First-principles data

(510)-oriented Fe3Sn4 surface (C2/m, No. 12) by RPBE => workfunction 4.08 eV
(112)-oriented SrPd2Ga2 surface (P4/nmm, No. 129) by DFT-r2SCAN => workfunction 3.52 eV
Ti2MoIr (Fm-3m), (110) surface by r2SCAN+rVV10 => workfunction 4.52 eV
ZrPd2P2 (P-3m1), (10-12) surface by DFT-r2SCAN => workfunction 4.64 eV
Nb6RuZn (P4/mmm), (112) surface by DFT-r2SCAN => workfunction 4.35 eV
TiP2 (Pnma), (210) surface by DFT-r2SCAN => workfunction 4.46 eV
(10-10)-oriented ordered Hf0.25Ti0.75 surface (P6_3/mmc, No. 194) by r2SCAN+rVV10 => workfunction 3.94 eV
Na3InBi2 (P21/c), (010) surface by r2SCAN+rVV10 => workfunction 3.36 eV
(113)-oriented TiNi6Ge surface (P4/mmm, No. 123), NM calculation by DFT-r2SCAN => workfunction 4.75 eV
(001)-oriented YIrCu surface (Pnma, No. 62) by r2SCAN+rVV10 => workfunction 3.30 eV
(100)-oriented LiTi4N4 surface (I4/m, No. 87) by DFT-r2SCAN => workfunction 3.03 eV
(10-11)-oriented α-scandium surface by r2SCAN+rVV10 => workfunction 3.51 eV; vs experiment: Sc (P63/mmc): work function 3.5 eV